At the PBEsol level, Co2AlSi2 (space group P-3m1, no. 164) shows a density of states within about 0.4 eV of the Fermi energy of 0.332 states/eV per atom.
According to PBEsol+SOC, UCo2Ni2Sn (space group P-4m2, no. 115) (2 + 2 superlattice) has a density of states within about 0.4 eV of the Fermi energy of 1.415 states/eV per atom, a maximum atom-resolved spin moment of 0.388 μ_B and a maximum absolute local orbital moment of 0.339 μ_B.
According to rSCAN, B1 indium(III) arsenide has a density of states within about 0.4 eV of the Fermi energy of 0.497 states/eV per atom.
At the PBEsol level, TiNiSi-type MnCoGe shows a density of states within about 0.4 eV of the Fermi energy of 0.647 states/eV per atom, a spin polarisation in the vicinity of the Fermi level of -29.34 % and a maximum atom-resolved spin moment of 3.004 μ_B. In the lab, MnCoGe (Pnma) shows an ordered moment of 3.54 μB (for Mn, 1.2 K, neutron powder diffraction).
At the LDA level, TiCrMn (space group I4mm) shows a density of states within about 0.4 eV of the Fermi energy of 0.687 states/eV per atom.
At the r2SCAN level, Cr2TiSe4 (space group C2/m) shows a density of states within about 0.4 eV of the Fermi energy of 0.291 states/eV per atom, a spin polarisation in the vicinity of the Fermi level of 85.95 % and a maximum atom-resolved spin moment of 3.430 μ_B.
At the LDA level, Hf4Ga2BC (space group R3m) (1 + 1 superlattice) shows a density of states within about 0.4 eV of the Fermi energy of 0.611 states/eV per atom.
According to SCAN, ordered HfSnSSe2.5Te0.5 (space group P3m1, no. 156) (2 + 2 superlattice) has a density of states within about 0.4 eV of the Fermi energy of 0.124 states/eV per atom.
At the PBEsol level, Ti6MoFe (space group Pm-3, no. 200) shows a density of states within about 0.4 eV of the Fermi energy of 1.639 states/eV per atom.
At the LDA (VWN) level, CoIr2Si2 (space group P-3m1, no. 164) shows a density of states within about 0.4 eV of the Fermi energy of 0.329 states/eV per atom.
According to AM05, YLuNi4Sb2 (space group P-6m2, no. 187) (1 + 1 superlattice) has a density of states within about 0.4 eV of the Fermi energy of 0.628 states/eV per atom.
At the r2SCAN level, Ag2B (space group P63/mmc, no. 194) shows a density of states within about 0.4 eV of the Fermi energy of 0.336 states/eV per atom.